Simulation summary

formula & symmetry & system & lab value & method & remark & result \\
\hline
Mg2CdZn3O6 & P3m1, trigonal & - & - & PBE & - & length of lattice vector a 3.094 angstrom; cell length c 15.26 angstrom; mass per unit volume 5.946 g/cm^3; average nearest-neighbor distance ⟨dNN⟩ 2.169 angstrom; distance from cadmium to the closest atom in its first coordination shell 2.353 angstrom; maximum distance from Cd to its first-shell neighbors 2.358 angstrom \\
GaN & P6_3/mmc, hexagonal & - & GaN (P63mc): volume = 11.52 Å³/atom (diffraction) & LAK & - & volume 9.8 Å³ per atom \\
ordered Mg0.75Zn0.25O & Pmmm, orthorhombic & - & - & PBE+D3(BJ) & - & hole effective mass (harmonic mean over directions) 1.443 m_0 \\
B1 InN & - & under biaxial strain of -0.75% in the (001) plane & unstrained InN (P63mc): volume = 15.39 Å³/atom (diffraction) & SevenNet-0 (machine-learned potential) & - & volume 13.0 Å³ per atom \\
SrSi2 & R-3m, rhombohedral & - & - & PBEsol & - & elastic stiffness coefficient c13 23.09 GPa; elastic stiffness coefficient c33 134.9 GPa; elastic stiffness coefficient c44 41.87 GPa; Hill-averaged Poisson ratio 0.212; longitudinal sound velocity vl (polycrystalline) 5.995 km s⁻¹; transverse sound velocity vt of the polycrystalline aggregate 3.626 km s⁻¹ \\
Mo2CuNiAl8 & P4/mmm, tetragonal & under biaxial strain of -1.2% in the (100) plane & - & PBEsol & - & computed bandgap 0.00 eV \\
In3Ga2AsN6 & P3m1, trigonal & - & - & PET-OMAD-S (machine-learned potential) & - & elastic stiffness coefficient c44 47.21 GPa \\
ordered HgSe0.5Te0.5 & R3m, rhombohedral & lattice fixed to that of Cd2SeTe & - & AM05 & - & softest optical mode frequency at q = 0 (negative if unstable) 21.86 1/cm \\
CaSnF6 & R-3, rhombohedral & - & - & revPBE & - & volume 17.6 Å³ per atom \\
Ga2BP3 & P3m1, trigonal & - & - & rev-vdW-DF2 & - & hole effective mass (harmonic mean over directions) 0.240 m_0 \\
Y3Mn13C2 & P6/mmm, hexagonal & - & - & PBE & - & net magnetization 0.63 μB per atom \\
TaMo3S7Te & Cm, monoclinic & under biaxial strain of -1.5% in the (100) plane & - & r2SCAN+rVV10 & doubtful & electronic density of states near the Fermi level (within about 0.4 eV) 0.252 states/eV per atom \\
YW2VO8 & P2/c, monoclinic & - & - & PBE+U & - & length of lattice vector a 5.318 angstrom; b lattice parameter 5.784 angstrom; cell length c 10.86 angstrom; lattice angle β of the conventional cell 116.5 deg \\
In8Te2Se5S & - & sheet, +3% uniaxial strain in its plane, at right angles to a shortest lattice vector, other dimensions held & - & HSE06@PBE & - & IP 6.21 eV \\
α-Ge3N4 & - & - & bulk modulus = 178 GPa (α) & MACE-MPA-0 (machine-learned potential) & - & bulk modulus 161 GPa \\
Cd4Zn4STe7 & Cm, monoclinic & under biaxial strain of +1% in the (100) plane & - & MACE-MPA-0+D3(BJ) (machine-learned potential) & - & strain energy per atom 1.032 meV/atom; mean in-plane stress σ∥ (positive = tensile) 0.533 GPa \\